{"compound": "InAlN2", "space_group": "R3m", "system": "C_N (next to 1 Al and 3 In), 1 in 16", "method": "HSE06 hybrid DFT", "calculated largest gap near EF [eV]": 0.874, "calculated energy gap between occupied and unoccupied states [eV]": 0.000, "experimental value": "Al0.5In0.5N (alloy, wurtzite, P63mc): optical gap 2.56 eV (film, sputtered on sapphire, degenerate n-type 10^20-10^21 cm-3, Burstein-Moss shifted)"}
{"compound": "Li5AlS4", "space_group": "P21/m", "method": "HSE06 hybrid DFT", "calculated largest gap near EF [eV]": 4.690, "calculated energy gap between occupied and unoccupied states [eV]": 4.690}
{"compound": "cotunnite-type MnF2", "method": "HSE06 hybrid DFT", "remark": "not the ground state", "calculated largest gap near EF [eV]": 4.746, "calculated energy gap between occupied and unoccupied states [eV]": 4.746, "largest local spin magnetic moment μ_spin [μ_B]": 4.667, "experimental value": "MnF2 (rutile, P42/mnm): band gap 9.0 eV, ordered moment 5 μB (for Mn)"}
{"compound": "WSTe", "system": "Mo substituting for W (6-fold site) in a sheet, 1 in 12", "method": "HISS", "calculated largest gap near EF [eV]": 1.889, "calculated energy gap between occupied and unoccupied states [eV]": 1.889}
{"compound": "La3LuO6", "space_group": "R-3", "method": "r2SCAN meta-GGA", "calculated largest gap near EF [eV]": 4.144, "calculated energy gap between occupied and unoccupied states [eV]": 4.144}
{"compound": "Ga2O3", "space_group": "R3m", "method": "LAK", "calculated largest gap near EF [eV]": 2.965, "calculated energy gap between occupied and unoccupied states [eV]": 2.965, "experimental value": "Ga2O3 (β, monoclinic): band gap 4.8 eV (approximate)"}
{"compound": "RuPS", "space_group": "P21/c", "system": "Se_S, 1 in 12", "method": "r²SCAN+rVV10", "calculated largest gap near EF [eV]": 0.668, "calculated energy gap between occupied and unoccupied states [eV]": 0.668}
{"compound": "chalcopyrite ZnSiAs2", "space_group": "I-42d", "system": "Nb substituting for Zn, 25% Nb", "method": "HSE06 hybrid DFT", "calculated largest gap near EF [eV]": 0.636, "calculated energy gap between occupied and unoccupied states [eV]": 0.000, "experimental value": "undoped ZnSiAs2 (chalcopyrite, I-42d): band gap 1.7 eV (298 K)"}
{"compound": "MgNi2O5", "space_group": "C2221", "system": "Mg_i[0], 32-atom cell", "method": "HSE06 hybrid DFT", "remark": "doubtful: the moment doesn't fit the electron count, so bands are partly filled on this k-mesh", "calculated largest gap near EF [eV]": 0.502, "calculated energy gap between occupied and unoccupied states [eV]": 0.000, "total spin magnetic moment of the cell [μ_B]": 1, "largest local spin magnetic moment μ_spin [μ_B]": 1.313}
{"compound": "Li2ZnGeSe4", "space_group": "Pc", "system": "S_Se (site 3 of 4), 1 in 16", "method": "r²SCAN+rVV10", "calculated largest gap near EF [eV]": 2.289, "calculated energy gap between occupied and unoccupied states [eV]": 2.289, "experimental value": "undoped Li2ZnGeSe4 (monoclinic, Pc): band gap 2.5 eV (approximate value)"}
{"compound": "Cu2HgI4", "space_group": "P-42m", "system": "In substituting for Hg, 1 in 4", "method": "r²SCAN+D4", "calculated largest gap near EF [eV]": 0.933, "calculated energy gap between occupied and unoccupied states [eV]": 0.000, "experimental value": "Cu2HgI4 (I-42m): band gap 1.96 eV (film, optical measurement)"}
{"compound": "Sn3Br2I4", "space_group": "P-3m1", "system": "V_I[0] (site 2 of 2), 36-atom cell", "method": "HSE06 hybrid DFT", "calculated largest gap near EF [eV]": 0.618, "calculated energy gap between occupied and unoccupied states [eV]": 0.419, "total spin magnetic moment of the cell [μ_B]": 1, "largest local spin magnetic moment μ_spin [μ_B]": 0.124}
{"compound": "In2S3", "space_group": "R-3c", "system": "As_In, 1 in 12", "method": "GW (G0W0@r²SCAN)", "calculated largest gap near EF [eV]": 1.444, "calculated energy gap between occupied and unoccupied states [eV]": 1.444, "experimental value": "undoped In2S3 (β, I41/amd): band gap 2.1 eV (indirect)"}
{"compound": "Cu2SiSe3", "space_group": "Cmc21", "system": "Bi_Si, 1 in 6", "method": "DFT-LDA", "calculated largest gap near EF [eV]": 0.424, "calculated energy gap between occupied and unoccupied states [eV]": 0.000}
{"compound": "arsenopyrite-type IrN2", "method": "r²SCAN+D3(BJ)-ATM", "calculated largest gap near EF [eV]": 0.512, "calculated energy gap between occupied and unoccupied states [eV]": 0.512}
{"compound": "RbKCa2Sb2", "space_group": "P4mm", "method": "LAK", "calculated largest gap near EF [eV]": 1.973, "calculated energy gap between occupied and unoccupied states [eV]": 1.973}